DFT results

crystal; space group; system; method; remark; calculated band gap [eV]; observed
Al2As2In2NP; No. 25; -; HSEsol; -; 0.00; -
α-cadmium phosphide; -; -; DFT-HSE06; -; 0.76; band gap = 0.5 eV
YNi2B2C; I4/mmm; +3% shear strain between [001] and [100]; DFT-r2SCAN; -; 0.00; unstrained YNi2B2C (I4/mmm): band gap = 0 eV (a metal, no gap)
Ba2LaTaO6 (barium lanthanum tantalum oxide); No. 148; -; r2SCANh; doubtful: the cell's symmetry or starting geometry may have kept it from a lower structure; 5.02; -
CoRu3Cu4; P4mm; -; DFT-HSE06; -; 0.00; -
TlPtBiO6 (thallium platinum bismuth oxide); No. 149; +1.6% (10-10) biaxial strain; DFT-HSE06; doubtful; 0.60; -
Au3VSSe3; R3m; -; DFT-HSE06; -; 1.29; -
SiP2O6F2; P-3; -1.5% biaxial strain in the (0001) plane; r2SCAN+D3(BJ); -; 7.48; -
Co3AgAl4; P3m1; -; r2SCAN+rVV10; -; 0.00; -
Hf3ZrO8 (hafnium zirconium oxide); No. 38; +3% biaxial strain parallel to (001), zero out-of-plane strain; HISS; -; 6.49; -
SSnTaTe3; No. 156; -; HSEsol; -; 0.00; -
BiCaLaO6Zr; No. 146; constrained to the SrLaBiZrO6 lattice; DFT-PBEsol; -; 3.34; -